Simulation summary

Be$_2$MgZn$_2$O$_5$ (Cm)
functional: HSE06@PBE
calculated smallest direct gap: 4.193 eV

ZrPt$_3$Se$_8$ (P2/m), -0.8% biaxial strain in the (001) plane
functional: vdW-DF
remark: doubtful: it relaxed to a cell whose proportions differ from the given one's by over 8%
calculated smallest direct gap: 0.669 eV

BaSrOSe (P4/mmm), at 2 GPa
functional: hybrid DFT (HSE06)
calculated smallest direct gap: 2.892 eV

wurtzite GaP (P6$_3$mc), +0.5% uniaxial strain along [11-20]
functional: GW (G0W0@PBE)
calculated smallest direct gap: 2.105 eV
experiment: GaP (P63mc): band gap 2.19 eV (nanostructure, film, 10 K, photoluminescence excitation)

MgCd$_4$ZnS$_6$ (P3m1), +2.4% biaxial strain in the (10-10) plane
functional: HSE06@PBE
calculated smallest direct gap: 2.108 eV

KLaHf$_2$O$_6$ (Fm$\bar{3}$m)
functional: r2SCAN+D3(BJ)
calculated smallest direct gap: 3.266 eV

ThGeO$_4$ (I4$_1$/amd)
functional: hybrid DFT (HSE06)
calculated smallest direct gap: 5.996 eV

beta-Mg$_3$As$_2$
functional: PBE+D3
calculated smallest direct gap: 1.061 eV
experiment: Mg3As2 (cubic, Ia-3): band gap 2.6 eV

InGaAs$_2$ (Cm), +0.8% uniaxial strain along [010]
functional: DFT (PBE)
remark: doubtful: the gap is so narrow that the bands may be crossed or inverted
calculated smallest direct gap: 0.019 eV
experiment: unstrained Ga0.5In0.5As (alloy, F-43m): band gap 0.75 eV

BaSrSnTiO$_6$ (Pmm2)
functional: TPSS
calculated smallest direct gap: 3.097 eV

In$_2$O$_3$ (P3$_1$21), +1% biaxial strain in the (11-20) plane, other dimensions held
functional: PBE0@PBE
calculated smallest direct gap: 1.912 eV
experiment: unstrained In2O3 (cubic bixbyite, Ia-3): band gap 2.9 eV

SiGe (P3m1), at 4 GPa
functional: DFT (PBEsol)
calculated smallest direct gap: 0.572 eV